MgZnGa4O8 in F-43m, neutral O-site vacancy (V_O) (next to 3 Ga and 1 Mg), 28-atom cell by HSE06@PBE -> calculated widest band gap in the vicinity of the Fermi level 1.997 eV, calculated energy gap between occupied and unoccupied states 1.997 eV [expt.: undoped MgZnGa4O8 (alloy, Fd-3m): band gap 4.75 eV (optical absorption)]
beta-Sn3N4, Ge substituting for Sn (Ge_Sn), 1 in 12 by DFT-PBEsol -> calculated widest band gap in the vicinity of the Fermi level 0.217 eV, calculated energy gap between occupied and unoccupied states 0.217 eV [expt.: undoped Sn3N4 (γ, spinel, Fd-3m): band gap 1.6 eV (direct, approximate)]
ZrTiS4 in P-3m1, under +1% of biaxial strain in the (0001) plane by DFT-r2SCAN -> calculated widest band gap in the vicinity of the Fermi level 0.320 eV, calculated energy gap between occupied and unoccupied states 0.320 eV
Zn2SSe in R3m, Sb substituting for Zn (next to 3 S and 1 Se), 1 in 14 by HSE06@PBE -> calculated widest band gap in the vicinity of the Fermi level 1.291 eV, calculated energy gap between occupied and unoccupied states 0.925 eV, net μ_spin per cell 1 μ_B, highest spin magnetic moment among all atomic sites 0.253 μ_B
low kalsilite (KAlSiO4) by WC -> calculated widest band gap in the vicinity of the Fermi level 4.641 eV, calculated energy gap between occupied and unoccupied states 4.641 eV
GaAl3N4 in P-43m, C substituting for N (C_N), 25% C by mBJ -> calculated widest band gap in the vicinity of the Fermi level 1.589 eV, calculated energy gap between occupied and unoccupied states 0.000 eV [expt.: Al0.75Ga0.25N (alloy, wurtzite, P63mc): band gap 5.25 eV (film, 300 K, deep-UV photoluminescence)]
BaAg2Se2 in I4/mmm, neutral Ag interstitial (Ag_i), 25-atom cell by DFT-PBE -> calculated widest band gap in the vicinity of the Fermi level 0.578 eV, calculated energy gap between occupied and unoccupied states 0.000 eV
m-HfO2, Nb substituting for Hf (Nb_Hf), 12.5% Nb by HSE06@PBE -> calculated widest band gap in the vicinity of the Fermi level 3.599 eV, calculated energy gap between occupied and unoccupied states 1.462 eV, net μ_spin per cell 1 μ_B, highest spin magnetic moment among all atomic sites 0.675 μ_B [expt.: undoped HfO2 (monoclinic, P21/c): band gap 5.7 eV]